Simulation summary

Task: estimate the r2SCAN result for YTaO₄ (yttrium tantalate) in P4̄m2.
Answer: mean atomic volume 11.4 Å^3/atom
When YTaO4 (P2/c) is measured, the volume is 12.21 Å³/atom (diffraction).

Q: What does PET-OMAD-S (machine-learned potential) give for Be₂C (beryllium carbide) in Fm3̄m (under uniaxial strain of -1.5% in the [111] direction)?
A: The mean atomic volume is 6.6 Å^3/atom.
In the lab, unstrained Be2C (Fm-3m) shows a volume of 6.77 Å³/atom (diffraction).

Task: estimate the PET-MAD-S 1.6 (machine-learned potential) result for InGaAlN₃ in P3m1.
Answer: ΔH_f -0.72 eV per atom

Q: What does vdW-DF-C09 give for Pb₂ZrTiO₆ (PZT 50/50) in Amm2 (under uniaxial strain of +2% in the [100] direction, other dimensions fixed)?
A: The electron effective mass m* is 0.31 m₀.

Task: estimate the PBEsol result for hcp Ir in P63/mmc.
Answer: mean atomic volume 14.2 Å^3/atom
Experiment gives Ir (Fm-3m) a volume of 14.15 Å³/atom (diffraction).

Q: What does MACE-MPA-0 (machine-learned potential) give for V3Co2NiSi3 in P3m1?
A: The K_0 is 140 GPa.

Task: estimate the PBEsol result for CoAl3 in P4/mmm (+2.4% biaxial strain in the (001) plane).
Answer: lowest ω_opt(Γ) (< 0 if imaginary) 109.4 cm⁻¹

Task: estimate the LDA result for cubic hafnium oxide.
Answer: electron effective mass m* 0.79 m₀

Q: What does LDA give for ordered Sn₀.₁₂₅Ge₀.₂₅Si₀.₆₂₅ in R3m?
A: The mean atomic volume is 21.6 Å^3/atom.

Q: What does PET-MAD-S 1.6 (machine-learned potential) give for HfZrO4 in P21/m (-1.5% biaxial strain in the (010) plane)?
A: The ΔE vs. the undeformed cell is 5.006 meV/atom and the average in-plane stress (σ_xx + σ_yy)/2 (tensile > 0) is -4.944 GPa.

Task: estimate the MACE-MPA-0 (machine-learned potential) result for B₃P₂As in Cm.
Answer: K_0 161 GPa

Task: estimate the BLYP result for Mg₁₄AlSb in P6̄m2 (biaxially strained by -1.2% in the (101̄0) plane).
Answer: average DOS within approximately ±0.4 eV of the Fermi level 0.388 states/eV per atom and average in-plane stress (σ_xx + σ_yy)/2 (tensile > 0) -0.654 GPa

Task: estimate the SevenNet-0 (machine-learned potential) result for Ga₅Al₂PAs₆ in R3m.
Answer: ΔH_f -0.41 eV per atom

Q: What does HSE06@PBE give for orthorhombic magnesium silicon nitride in Pna2₁ (under uniaxial strain of +2% in the [100] direction)?
A: The computed band gap is 5.23 eV.
In the lab, unstrained MgSiN2 (Pna21) shows a band gap of 5.6 eV (X-ray emission and absorption).

Task: estimate the PBEsol result for Lu₂RuCoC₂ in Pmmm (remark: doubtful).
Answer: ΔH_f -0.34 eV per atom

Task: estimate the PBEsol result for zeta-niobium pentoxide (remark: doubtful: it includes the strain energy of another functional's geometry).
Answer: ΔH_f -2.73 eV per atom
Experimentally, Nb2O5 (monoclinic) has a formation enthalpy of -1897 kJ/mol (298 K).

Task: estimate the PBEsol result for CuGaOTe in P3m1.
Answer: average DOS within approximately ±0.2 eV of the Fermi level 0.494 states/eV per atom and average v_F 4.367 10⁵ m/s

Task: estimate the PBEsol result for FeNiB in Ima2 (biaxially strained by +3.6% in the (001) plane).
Answer: total magnetic moment per atom 0.72 Bohr magnetons per atom

Q: What does SevenNet-l3i5+D3(BJ) (machine-learned potential) give for TiSnSSe₃ in P3m1?
A: The single-crystal elastic constant C44 is 9.52 GPa and the Poisson's ratio (Hill) is 0.292.

Q: What does PBEsol give for ZrO₂ (zirconia) in Pca2₁ (biaxially strained by +1% in the (001) plane)?
A: The direction-averaged hole mass m_h (harmonic mean) is 1.897 m₀, the ΔE vs. the undeformed cell is 3.001 meV/atom and the average in-plane stress (σ_xx + σ_yy)/2 (tensile > 0) is 4.196 GPa.

Q: What does PBE give for Ge₂C in Fd3̄m?
A: The computed band gap is 0.00 eV.

Q: What does SevenNet-l3i5 (machine-learned potential) give for IrPt₂NiAl₄ in Pmm2?
A: The ΔH_f is -0.91 eV per atom.

Q: What does r2SCAN give for Sn₄S₂SeTe in Pmmm?
A: The ΔH_f is -0.31 eV per atom.

Q: What does r2SCAN give for hexagonal close-packed magnesium (at 0.5 gigapascals) (remark: doubtful)?
A: The average v_F is 9.230 10⁵ m/s.

Task: estimate the PBEsol result for CdRhGe₃ in I4mm.
Answer: ΔH_f -0.10 eV per atom

Q: What does PBEsol give for Mg3ZnO4 in Pm-3m (at 20 GPa) (remark: without LO-TO splitting)?
A: The ω_max(Γ) is 596 cm⁻¹.

Task: estimate the PBEsol result for Ag₂Ge₂O₃ in R3̄m.
Answer: lowest ω_opt(Γ) (< 0 if imaginary) -119.1 cm⁻¹

Q: What does LDA give for Ga₃PAs₂ in P3m1?
A: The computed band gap is 0.61 eV.

Task: estimate the PBEsol result for Ge7Se6Te in C2/m (at 1.5 GPa).
Answer: mean atomic volume 21.5 Å^3/atom

Q: What does PBE+D3(BJ) give for ordered Ga₀.₅Al₀.₅N in P3m1 (biaxially strained by -3% in the (0001) plane)?
A: The computed direct gap E_g,dir is 2.997 eV.

Task: estimate the AM05 result for alpha-NiS in P63/mmc (+1.2% biaxial strain in the (0001) plane).
Answer: average DOS within approximately ±0.2 eV of the Fermi level 0.690 states/eV per atom and average v_F 3.333 10⁵ m/s

Q: What does r2SCAN give for Ti (titanium) in Im3̄m?
A: The average DOS within approximately ±0.2 eV of the Fermi level is 1.237 states/eV per atom, the average v_F is 3.431 10⁵ m/s, the spin polarization P close to the Fermi level is 9.93 %, the G_H is 12.86 GPa, the modulus of elasticity (Hill average) is 37.02 GPa and the single-crystal elastic constant C11 is 140.3 GPa.
In the lab, it shows a shear modulus of 15.3 GPa (β (bcc), 1273 K, average computed from measured single-crystal constants). In the lab, Ti (P63/mmc) shows a Young's modulus of 110 GPa (annealed).